Calculated properties

Within r2SCAN, rhombohedral La₂ZnO₃S (space group R3m, rhombohedral) is found to have a mean atomic volume of 17.9 Å³/atom. hexagonal TiNbB₄ (space group P6/mmm, hexagonal) was studied in r2SCAN, where its mean atomic volume equals 8.9 Å³/atom. orthorhombic HgSO₄ (space group Pmn2₁, orthorhombic) was studied in r2SCAN, where its mean atomic volume equals 12.8 Å³/atom. When it is measured, the volume is 12.65 Å³/atom (diffraction). tetragonal Lu₂Ru (space group I4/mcm, tetragonal) (no spin) was studied in PBE, where its mean atomic volume equals 22.8 Å³/atom.